r2SCAN predicts that Ca1 F6 Si1 (space group Cmc21) has an E<sub>form</sub> of -3.73 eV per atom. Experiment gives Ca1 F6 Si1 (tetragonal) a formation enthalpy of -2824 kJ/mol (298.15 K). r²SCAN+rVV10 predicts that Co<sub>3</sub>Mn<sub>4</sub>S<sub>6</sub>Br<sub>2</sub> (space group P-4m2, #115) has a volume of 21.2 Å3/atom. PBE gives rutile NbO2 (space group P42/mnm) a volumetric mass density of 5.77 g cm⁻³, an energy above the convex hull of competing phases of 33 meV/atom, a cohesive energy of 6.92 eV per atom and a N(E<sub>F</sub>) of 0.53 per eV per atom. Measurements on NbO2 (P42/mnm) find a density of 5.9 g/cm³ (rutile type). Measurements on NbO2 (tetragonal, I41/a) find a cohesive energy of 6.9272 eV per atom (0 K). r2SCAN gives Na<sub>3</sub>(HPO<sub>4</sub>)(H<sub>2</sub>PO<sub>4</sub>) (space group P1, #1) a volumetric mass density of 2.27 g cm⁻³, an energy above the convex hull of competing phases of 37 meV/atom and a cohesive energy of 4.49 eV per atom. PBE gives Ba<sub>2</sub>InBSe<sub>5</sub> (space group P2/m, #10) an E<sub>form</sub> of -1.11 eV per atom. r2SCAN gives Pa2CuGa6 (space group Fm-3m) a compression modulus of 100 GPa. r2SCAN predicts that CsTlTiO3 (space group Cmcm) has a magnetic moment per atom of 0.00 μB per atom. r2SCAN gives Fe4BeB (space group I422) a volume of 9.7 Å3/atom. optB86b-vdW predicts that SnP<sub>2</sub>Se<sub>6</sub> (space group R3, #146) has a calculated VBM–CBM gap of 0.42 eV. r2SCAN gives La<sub>2</sub>Ni<sub>12</sub>Si<sub>5</sub> (space group R-3m, #166) (no spin) a volume of 12.9 Å3/atom. HSE06 gives CaAlGeH (space group P3m1, #156) a calculated VBM–CBM gap of 1.00 eV. r2SCAN predicts that LiMn2H4 (space group Fd-3m) has a calculated VBM–CBM gap of 0.00 eV. r2SCAN predicts that K3ZnH5 (space group I4/mcm) has a partial charge on hydrogen from Bader analysis of -0.60 e. a fit to the RPA's screening (on r²SCAN's bands) gives Na2Be4SiP2 (space group I4/mmm) a screening wavenumber of 1.20 Å⁻¹. r²SCAN+rVV10 predicts that SbN (space group Pnma) has an E<sub>form</sub> of 0.31 eV per atom. PBEsol+DMFT at 600 K predicts that MoP<sub>2</sub>O<sub>7</sub> (space group C2, #5) (double counting: following, kelvin: 600) has a spectral weight on magnetic ions normalised to the total at the poorer edge of the DMFT energy gap, assigned 0 if there is no gap or a broad band sets it of 78 %. r2SCAN predicts that Li<sub>9</sub>Nd<sub>3</sub>Cu<sub>4</sub> (space group P4/mmm, #123) has an E<sub>form</sub> of -0.03 eV per atom. r2SCAN predicts that SrFe<sub>3</sub>O<sub>6</sub> (space group C2/m, #12) has a volumetric mass density of 4.33 g cm⁻³, an energy above the convex hull of competing phases of 116 meV/atom and a cohesive energy of 5.15 eV per atom. HSE06 predicts that CsAgTe (space group P4/nmm, #129) has a calculated minimum direct band gap of 1.80 eV. r²SCAN+rVV10 gives AgC<sub>2</sub>N<sub>3</sub> (space group P3<sub>1</sub>21, #152) a volumetric mass density of 3.60 g cm⁻³, an energy above the convex hull of competing phases of 411 meV/atom and a cohesive energy of 5.11 eV per atom. r²SCAN+rVV10 gives CsAc<sub>2</sub>CuSe<sub>4</sub> (space group Cmcm, #63) a volume of 32.1 Å3/atom. r²SCAN+rVV10 gives La<sub>2</sub>SbAs (space group R-3m, #166) a volume of 32.0 Å3/atom. r2SCAN gives LiY<sub>2</sub>CuSe<sub>4</sub> (space group R-3m, #166) a volumetric mass density of 5.07 g cm⁻³, an energy above the convex hull of competing phases of 21 meV/atom and a cohesive energy of 4.66 eV per atom. r²SCAN+U gives Mn<sub>2</sub>VO<sub>6</sub> (space group Pbcn, #60) a volume of 9.6 Å3/atom. r2SCAN gives Nd<sub>2</sub>O<sub>2</sub>(O<sub>2</sub>) (space group C2/m, #12) an E<sub>form</sub> of -3.09 eV per atom. r²SCAN+U predicts that rhombohedral LaFeO3 (space group R-3c) has a volumetric mass density of 6.63 g cm⁻³. In the lab, LaFeO3 (orthorhombic, Pnma) shows a density of 6.63 g/cm³. HSE06 gives CsCu<sub>2</sub>Cl<sub>3</sub> (space group Cmcm, #63) a calculated VBM–CBM gap of 3.44 eV. In experiments on CsCu2Cl3 (Cmcm), the optical gap is 4.33 eV (film, 90 K, optical absorption). PBE gives K4PbO4 (space group P-1) (no spin) a volumetric mass density of 3.61 g cm⁻³ and a cohesive energy of 3.37 eV per atom. r2SCAN gives LiFeVO<sub>4</sub> (space group Imma, #74) an E<sub>form</sub> of -2.24 eV per atom. r2SCAN predicts that Ru2ZrIn (space group Fm-3m) has a volumetric mass density of 10.10 g cm⁻³, a cohesive energy of 5.62 eV per atom and a N(E<sub>F</sub>) of 0.98 per eV per atom. r²SCAN+U predicts that Y2NiCrO6 (space group P21/c) has a volume of 10.9 Å3/atom. r2SCAN predicts that Ba<sub>3</sub>Ti<sub>2</sub>O<sub>7</sub> (space group Fmm2, #42) has an E<sub>form</sub> of -3.33 eV per atom.